Simulation summary

PBE0, Reuss's bound, as under hydrostatic pressure predicts that huntite-type YAl<sub>3</sub>(BO<sub>3</sub>)<sub>4</sub> has a bulk modulus B<sub>0</sub> of 195 GPa. Experiment gives Mn2B (I4/mcm) a volume of 9.29 Å³/atom (diffraction). DFT-LDA predicts that tetragonal Mn<sub>2</sub>B has an atomic volume of 8.3 Å^3/atom. In experiments on Rh (Fm-3m), the longitudinal speed of sound is 6 km/s, the transverse speed of sound is 3.64 km/s (polycrystal) and the Debye temperature is 512 K (compiled low-temperature limit). SCAN predicts that Rh (Fm-3m) has a longitudinal acoustic velocity (v<sub>L</sub>) of 6.44 km s⁻¹, a transverse sound speed c<sub>T</sub> of 3.68 km s⁻¹ and a T<sub>Debye</sub> of 509 K. When CsI (Pm-3m) is measured, the formation enthalpy is -337 kJ/mol, or -1.75 eV/atom (298 K). DFT (PBE) gives CsCl-type CsI (Pm-3m) an E<sub>f</sub> of -1.54 eV/atom. Experimentally, LuPO4 (I41/amd) has a C33 of 382 GPa (Brillouin scattering), a C44 of 84.6 GPa (Brillouin scattering) and a C66 of 21.7 GPa (Brillouin scattering). r2SCAN meta-GGA gives zircon-type LuPO4 (I41/amd) a second-order elastic constant C<sub>33</sub> of 399 GPa, a second-order elastic constant C<sub>44</sub> of 85.9 GPa and a second-order elastic constant C<sub>66</sub> of 22.6 GPa. Experimentally, Sm4GaSbS9 (Aea2) has a band gap of 2.23 eV (orthorhombic). an optimally tuned hybrid gives Sm<sub>4</sub>GaSbS<sub>9</sub> (Aea2) (r²SCAN-relaxed geometry) (remark: 4f levels left out) a calculated band-gap energy of 3.43 eV. revTPSS gives NaMnF<sub>3</sub> (Pnma) a spin moment at the Mn site of 4.16 μ_B. Experimentally, YPO4 (I41/amd) has an optical gap of 8.55 eV (powder, 7 K, exciton peak in VUV luminescence excitation spectrum). vdW-DF2 gives xenotime YPO<sub>4</sub> a calculated band-gap energy of 5.65 eV. In experiments on CdSiP2 (I-42d), a = 5.678 Å. rVV10 predicts that chalcopyrite CdSiP<sub>2</sub> has an a-axis length of 5.742 Å and a lattice constant c of 10.626 Å. In the lab, NaSi3BO8 (P-1) shows a bulk modulus of 69.8 GPa (triclinic feldspar, B ordered in T1o, single crystal, 300 K, high-pressure single-crystal X-ray diffraction). AM05, Reuss's bound, as under hydrostatic pressure predicts that reedmergnerite (NaSi<sub>3</sub>BO<sub>8</sub>) has a bulk modulus B<sub>0</sub> of 60 GPa. As measured, YOs2 (P63/mmc) has a = 5.307, c = 8.786 Å (MgZn2 type (C14)). PBE+D3 predicts that C14 YOs<sub>2</sub> (P6<sub>3</sub>/mmc) has an a-axis length of 5.279 Å and a lattice constant c of 8.795 Å. Experiment gives LiInS2 (Pna21) a volume of 22.43 Å³/atom (diffraction). r²SCAN0 predicts that LiInS2 (Pna21) has an atomic volume of 22.6 Å^3/atom.